Calculated properties

formula; symmetry; case; theory; result; observed
BC8 silicon; -; -; PBEsol; volume per atom 18.0 Å³ per atom; volume = 18.26 Å³/atom (diffraction)
Zn3HgTe4; No. 156; -; PET-OMAD-S (machine-learned potential); volume per atom 29.6 Å³ per atom; -
Zr4HfO10; No. 166; at 20 GPa; PBEsol; m_h* (harmonic average over directions) 0.702 m_0; -
cubic barium zirconate; -; -; r²SCAN; "Hill-averaged Poisson ratio 0.244; longitudinal sound velocity v_l (polycrystalline) 6.945 km s⁻¹; speed of sound (shear waves, polycrystal) 4.041 km s⁻¹; θ_D from elastic constants 542.6 K"; Poisson's ratio = 0.31, Debye temperature = 544 K (from elastic constants, ultrasonic pulse echo)
IrRh; Pmm2; -; RPBE; "average DOS within approximately ±0.4 eV of the Fermi level 1.207 states/eV per atom; energy relative to the Pmmm ordering -8.464 meV/atom"; -
ZnHgTe2; No. 160; -1% biaxial strain in the (11-20) plane; PET-OMat-S+D3(BJ) (machine-learned potential); "E(ε) − E(0) 1.451 meV/atom; average of the two in-plane principal stresses (tension taken as positive) -0.741 GPa"; -
anatase titanium dioxide; -; +1% uniaxial strain along [001]; GW (G₀W₀@PBE); calculated energy band gap 3.71 eV; unstrained TiO2 (I41/amd): band gap = 3.4 eV
K3P; P63/mmc; -; PBE; calculated direct band gap 0.562 eV; -
titanium aluminum carbide 312 MAX phase; -; +3% uniaxial strain along [0001]; PBE; calculated energy band gap 0.00 eV; unstrained Ti3AlC2 (MAX phase, P63/mmc): band gap = 0 eV (a metal, no gap)
hexagonal boron nitride; -; -; HSE06; calculated energy band gap 4.85 eV; band gap = 5.9 eV (hexagonal)
AlGaP2; No. 156; +3% uniaxial strain along [0001]; LDA; volume per atom 20.3 Å³ per atom; -
MoWO5; No. 38; -0.5% biaxial strain in the (100) plane; PBE; "distance from Mo to its farthest first-shell neighbor 2.201 angstrom; lattice strain perpendicular to the (100) planes 0.061 %"; -